At the PBEsol+DMFT level, Co2CsP2 [I4/mmm, #139] (under uniaxial strain of +1.6% in the [001] direction, other dimensions fixed) shows a largest persistent d-electron local moment in the paramagnet of 0.118 Bohr magnetons, a largest instantaneous d-electron local moment of 1.399 Bohr magnetons and a m*/m_band of 1.236.
According to GGA-PBEsol, Cs2Sb2STe3 [P1, #1] has an average electronic part of the relative permittivity of 7.794 and a polarization-averaged long-wavelength refractive index of 2.792.
According to MS2, Al2CS [P-4m2, #115] has a volume per atom of 15.2 A^3/atom.
According to MACE-MPA-0 (machine-learned potential), ZrHfY4N6 [C2/m, #12] has a Hill shear modulus of 129.0 GPa, an E_Hill of 313.9 GPa, a max. Γ phonon freq. (computed cell) of 536.3 cm^-1, an excess enthalpy over a mechanical mixture of Immm Y2HfN3 and Immm Y2ZrN3 of -0.960 meV/atom, a Poisson's ratio from the Hill-averaged bulk and shear moduli of 0.217 and a polycrystalline P-wave velocity of 7.054 km s⁻¹.
According to r2SCAN+rVV10, Ni4PdCr [F-43m, #216] (at the lattice parameters of WPdNi4) has a magnetic moment per atom of 1.02 μ_B/atom.
At the B1WC level, Al2PSb [Pmn21] shows a calculated minimum direct energy gap of 1.289 eV.
At the SevenNet-0 (machine-learned potential) level, In4CdP4Se [R3m, #160] (+2.4% shear, axes [1-100] and [11-20]) shows a softest optical mode frequency at q = 0 (negative if unstable) of 28.69 cm^-1.
According to HSE, RbSrCO3F [P-6m2] has a calculated minimum direct energy gap of 5.970 eV.
According to GGA-PBEsol, InAl3P2As2 [P-4m2] (+2% uniaxial strain along [110]) has a calculated E_gap of 1.16 eV.
At the Stillinger-Weber (force field) level, Zn3Hg2S2Te3 [Imm2, #44] (remark: without LO-TO splitting) shows a highest-frequency Γ mode without LO–TO splitting of 415 cm^-1.
According to OFR2, CrWN [P4/nmm, #129] has an average DOS within approximately ±0.2 eV of the Fermi level of 0.454 states/eV per atom.
At the TASK level, Al2GaN3 [P63mc, #186] (P = 16 GPa) shows a calculated E_gap of 5.20 eV. Experimentally, Al2GaN3 (alloy, P63mc) has a band gap of 4.87 eV (film, optical transmittance and reflectance).
At the r²SCAN level, CaRb2F4 [I4/mmm, #139] (remark: without LO-TO splitting) shows a highest-frequency Γ mode without LO–TO splitting of 441 cm^-1.
At the GGA-PBEsol level, Cd2RbCsP2 [P4mm, #99] (-1.6% (001) biaxial strain) shows a softest optical mode frequency at q = 0 (negative if unstable) of 61.93 cm^-1.
At the r²SCAN level, Cd4MgSe5 [I-4m2, #119] shows a volume per atom of 28.3 A^3/atom.
At the r²SCAN level, Hg3SnMg2Se3Te3 [Cm, #8] shows a formation energy of -0.56 eV/atom.